Calculated properties

When BiTh2N2 (space group I4/mmm) is calculated with r2SCAN, the density is 9.94 g/cm³, the energy above competing phases is -171 meV/atom, the cohesive energy is 6.47 eV/atom and the states at Fermi level is 0.16 per eV per atom. Experiment gives it a density of 10.3 g/cm³ ((Na0.25Bi0.75)2O2Cl type, X-ray density).

When YIn(PO4)2 (space group I-4m2) is calculated with r2SCAN+rVV10, the volume is 11.4 Å³/atom.

We ran r2SCAN on Sc4ZrN5 (space group I4/m) and found that its shear modulus is 173 GPa and its Young's modulus is 414 GPa.

When Cu3Ti-type Cu3Sn is calculated with r2SCAN, the shear modulus is 46 GPa and the Young's modulus is 122 GPa. Measurements on it find a shear modulus of 41.69 GPa (293 K, from Young's modulus and Poisson's ratio measured in compression) and a Young's modulus of 108.3 GPa (293 K, static compression test).

We ran HSE06 on Ba15PbZr4Ti12O48 (space group Cm) (spin polarisation off) and found that its formation energy is -3.22 eV/atom.

We ran r2SCAN on the (110) surface of Cu2ZnGeSe2S2 (space group Pmn21) and found that its surface energy is 0.30 J/m2.

When CaGd4O7 (space group P-1) is calculated with HSE06, the volume is 15.0 Å³/atom.

When ordered PtSe0.25S0.75 (space group P-4m2) is calculated with r2SCAN, the calculated band gap is 0.62 eV.

We ran r2SCAN on Hf7IrPd16Sn8 (space group Fm-3m) and found that its density is 12.19 g/cm³, its energy above competing phases is 129 meV/atom, its cohesive energy is 5.11 eV/atom and its states at Fermi level is 0.37 per eV per atom.

We ran r2SCAN on the (100) surface of ScTi3O (space group Pm-3m) and found that its surface energy is 1.42 J/m2.

When Nd2MgIr2 (space group Immm) is calculated with r2SCAN, the density is 10.36 g/cm³, the energy above competing phases is -3 meV/atom and the states at Fermi level is 0.60 per eV per atom.

When Ti6Ni16Si7 G-phase is calculated with PBEsol, the shear modulus is 112 GPa and the Young's modulus is 287 GPa.

We ran r2SCAN on the (21-30) surface of Sr3Cu8Sn4 (space group P63mc) (remark: perhaps lowered by a distortion) and found that its surface energy is 0.94 J/m2.

When DyZnPO (space group R-3m) is calculated with r2SCAN, the formation energy is -2.11 eV/atom.

When SmPt2Cu3 (space group P6/mmm) is calculated with r2SCAN, the bulk modulus is 152 GPa.

We ran HSE06 on defect chalcopyrite ZnGa2S4 (space group I-4) and found that its calculated band gap is 3.60 eV.

When the (21-30) surface of Sc2In (space group P63/mmc) is calculated with r2SCAN, the surface energy is 1.28 J/m2.

When CoAl3O6 (space group R3) is calculated with r2SCAN+U, the volume is 8.5 Å³/atom.

When SrLa2Al2O7 (space group Cmcm) is calculated with r2SCAN, the density is 6.16 g/cm³, the energy above competing phases is 4 meV/atom and the cohesive energy is 6.58 eV/atom.

We ran r2SCAN on the (1-11) surface of Zr6ZnO (space group P-1) and found that its surface energy is 1.72 J/m2.

We ran HSE06 on Rb2ZnSnS4 (space group I-4) and found that its calculated band gap is 3.10 eV.

When PdV2Se6 (space group C2/m) is calculated with r2SCAN+rVV10, the exfoliation energy is 25.07 meV/Å².

When In3SbSe2 (space group I4/mmm) is calculated with r2SCAN+rVV10, the volume is 25.7 Å³/atom.

When Mg2ZrO4 (space group P4122) is calculated with HSE06, the calculated least direct gap is 6.38 eV, the density is 4.11 g/cm³ and the energy above competing phases is 50 meV/atom.